Computed values

formula	space group	system	method	remark	top zone-centre optical mode [1/cm]	observed
Cu4MgS4Se	R3m	-	PET-OMat-S (machine-learned potential)	without LO-TO splitting	367	-
1T-TiTe2	P-3m1	-2.4% biaxial strain in the (0001) plane	rev-vdW-DF2	without LO-TO splitting	277	-
B2 ruthenium aluminide	Pm-3m	(111)-plane biaxial strain: +0.5%	PET-MAD-S 1.6 (machine-learned potential)	without LO-TO splitting	324	-
Cd2AsBr	P3m1	+1% (0001) biaxial strain, out-of-plane dimension fixed	PBE	without LO-TO splitting	202	-
LiAgCl2	R-3m	-	PBEsol	without LO-TO splitting	275	-
Cd2Mg2O3S	P4/mmm	-	MACE-MPA-0 (machine-learned potential)	without LO-TO splitting	585	-
B2 rubidium chloride	-	-	PBEsol	without LO-TO splitting	100	RbCl (Fm-3m): highest zone-centre phonon = 118 cm⁻¹ (film, far-infrared transmission)
AgBa2Sb	Fm-3m	+1% (110) biaxial strain, out-of-plane dimension fixed	PBE	without LO-TO splitting	85	-
NbCaAsO6	P312	-	MACE-MPA-0 (machine-learned potential)	without LO-TO splitting	703	-
cubic lithium bismuthide	Fm-3m	ε_[111] = -0.75%, uniaxial	PBE+D3(BJ)	without LO-TO splitting	371	-
Mo2Pt3	P-3m1	-	MACE-MPA-0 (machine-learned potential)	without LO-TO splitting	193	-
YbCs3F6	Fm-3m	-	PBE	without LO-TO splitting	455	-
NbTaS5	Amm2	-	SevenNet-0 (machine-learned potential)	doubtful: it relaxed to a cell whose proportions differ from the given one's by over 8%; without LO-TO splitting	427	-
HfZrN2	P4/mmm	-	MACE-MPA-0 (machine-learned potential)	without LO-TO splitting	455	-
cubic perovskite cesium magnesium fluoride	-	-	PBE	without LO-TO splitting	288	-
SnPb3S2Se2	Pmmm	-	PET-OMAD-S (machine-learned potential)	without LO-TO splitting	188	-
ZnIn2Se2Te2	C2	-	SevenNet-l3i5 (machine-learned potential)	without LO-TO splitting	180	-
AgTh2	I4/mcm	-	r2SCAN	without LO-TO splitting	152	-
LiCl	P63mc	+0.8% uniaxial strain along [0001]	PBE	without LO-TO splitting	363	LiCl (Fm-3m): highest zone-centre phonon = 201 cm⁻¹ (film, far-infrared transmission)
Ga3PAs2	P3m1	-	PBE	without LO-TO splitting	342	-
SnSi3Ge4	P-4m2	+1.6% uniaxial strain along [001], other dimensions held	PBE	without LO-TO splitting	376	-
hcp Mg	P63/mmc	at 4 GPa	MEAM (force field)	without LO-TO splitting	291	Mg (hcp, P63/mmc) at ambient pressure: highest zone-centre phonon = 7.23 THz (290 K, Γ3+ mode, from force-constant fit to measured phonon data)
Zn3Hg2S2Se3	R3m	-	PET-OMat-S (machine-learned potential)	without LO-TO splitting	295	-
YSc2InN4	I-4m2	-	LDA	without LO-TO splitting	522	-
Ga2Sc2YN5	Imm2	-	LDA	without LO-TO splitting	683	-
Al4In4P4Sb3As	R3m	+1% (0001) biaxial strain, out-of-plane dimension fixed	PBE	without LO-TO splitting	399	-
TaSnPtS6	P3m1	-	rev-vdW-DF2	without LO-TO splitting	361	-
antifluorite rubidium sulfide	Fm-3m	at 2 GPa	PBE+D3(BJ)	without LO-TO splitting	176	-
rock-salt hafnium carbide	Fm-3m	-	PET-MAD-S 1.6 (machine-learned potential)	without LO-TO splitting	411	-
TaN	P63/mmc	on the lattice of ZrN	PET-OMAD-S (machine-learned potential)	without LO-TO splitting	585	-
AlGa4InAs6	Cm	-	PET-OMat-S (machine-learned potential)	without LO-TO splitting	334	-
GaInSe2	P-6m2	-	PBE+D3(BJ)	without LO-TO splitting	290	-